First-principles data

tetragonal Li4PbSe2I2 [#123]
functional: HSEsol
theoretical largest eigenvalue gap in the neighborhood of the Fermi level: 1.558 eV
theoretical occupied-unoccupied gap: 1.558 eV

monoclinic Li2TeO3 [#15]
functional: MACE-MPA-0+D3(BJ) (machine-learned potential)
V/N: 13.2 Å³/atom
experiment: Li2TeO3 (C2/m): volume 27.53 Å³/atom (diffraction)

cubic SrSnO3 [#221]
functional: AM05
theoretical electronic band gap: 1.00 eV
experiment: SrSnO3 (orthorhombic, Pnma): optical gap 3.88 eV (powder, UV-Vis reflectance)

LaYGa2O6 [I-42m]
functional: LAK
m_e*: 0.75 m₀